CuAlGeSiAs4 (space group I-4, #82)
functional: HSE06 hybrid DFT
calculated direct band gap: 1.19 eV
decomposition energy (negative if stable): -2 meV atom⁻¹

LuGaO3 (lutetium gallium oxide) (space group P6_3/mmc, #194)
functional: r2SCAN meta-GGA
calculated direct band gap: 3.36 eV

Ca2(CN2)Cl2 (space group C2/m, #12)
functional: r²SCANh
calculated direct band gap: 5.96 eV
density: 2.48 g cm⁻³

ZnAl2GeSb4 (space group I-4, #82)
functional: HSE06 hybrid DFT
calculated direct band gap: 0.83 eV

MgS2 (magnesium sulfide) (space group Pa-3, #205)
functional: HSE06 hybrid DFT
calculated direct band gap: 3.79 eV

Na2BiTiNb3O4F16 (space group P1, #1)
functional: r²SCANh
calculated direct band gap: 5.26 eV
density: 3.78 g cm⁻³

ZrSnO4 (zirconium tin oxide) (space group P2/c, #13)
functional: HSE06 hybrid DFT
calculated direct band gap: 4.12 eV

Hf2TiO6 (hafnium titanium oxide) (space group P4_2/mnm, #136)
functional: r²SCAN+U
calculated direct band gap: 3.22 eV

ordered Sn0.5Ge0.5O2 (space group Cmmm, #65), treated as non-magnetic
functional: r²SCAN+U
calculated direct band gap: 1.83 eV

AgBiTi2O6 (space group Pmc21)
functional: HSE06 hybrid DFT
calculated direct band gap: 3.57 eV

CaY4ReIr2AlH24 (space group R3m)
functional: HSE06 hybrid DFT
calculated direct band gap: 2.29 eV

Ca3Al2Ge3O12 (space group I4_1/acd, #142)
functional: HSE06 hybrid DFT
calculated direct band gap: 5.41 eV
experimental value: Ca3Al2Ge3O12 (garnet, Ia-3d): optical gap 6.0 eV (approximate, absorption edge near 210 nm, diffuse reflectance)

YBi3Ge3Se9S3 (space group R3c)
functional: HSE06 hybrid DFT
calculated direct band gap: 1.89 eV

Sc2WO6 (scandium tungsten oxide) (space group P2/c, #13)
functional: r²SCANh
calculated direct band gap: 3.82 eV
density: 6.08 g cm⁻³

ordered LuInTe1.5Se0.5 (space group R3m, #160)
functional: r2SCAN meta-GGA
calculated direct band gap: 1.47 eV

GaN (gallium nitride) (space group P3m1, #156)
functional: HSE06 hybrid DFT
calculated direct band gap: 2.47 eV
density: 5.94 g cm⁻³
decomposition energy (negative if stable): 330 meV atom⁻¹
experimental value: GaN (P63mc): density 6.087 g/cm³; GaN (hexagonal, P63mc): band gap 3.4 eV

Zn3BeSe4 (space group R3m)
functional: HSE06 hybrid DFT
calculated direct band gap: 2.83 eV

BaSnO3 (barium tin oxide) (space group P6_3/mmc, #194)
functional: HSE06 hybrid DFT
calculated direct band gap: 3.66 eV
density: 6.71 g cm⁻³
decomposition energy (negative if stable): 71 meV atom⁻¹
experimental value: BaSnO3 (Pm-3m): density 7.23 g/cm³ (calculated from lattice parameter); BaSnO3 (cubic perovskite, Pm-3m): smallest direct gap 3.57 eV (single crystal, 300 K, STEM-EELS)

O2F2 (space group C2)
functional: PBE0
calculated direct band gap: 7.34 eV
density: 1.44 g cm⁻³
decomposition energy (negative if stable): 81 meV atom⁻¹
experimental value: O2F2 (solid): density 1.912 g/cm³ (108 K)

TiV2O7 (titanium vanadium oxide) (space group P1, #1)
functional: r²SCAN+U
calculated direct band gap: 1.32 eV

kesterite Ag2ZnGeS4
functional: HSE06 hybrid DFT
calculated direct band gap: 2.15 eV
experimental value: Ag2ZnGeS4 (tetragonal, I-42m): band gap 2.5 eV

CaAg2SiSe4 (space group I222)
functional: r2SCAN meta-GGA
calculated direct band gap: 0.95 eV

rutile-type RuO2
functional: HSE06 hybrid DFT
calculated direct band gap: 0.64 eV
density: 7.06 g cm⁻³
decomposition energy (negative if stable): -243 meV atom⁻¹
experimental value: density 7 g/cm³

ScPSe4 (space group P2_1, #4)
functional: HSE06 hybrid DFT
calculated direct band gap: 2.14 eV
density: 3.77 g cm⁻³
decomposition energy (negative if stable): 7 meV atom⁻¹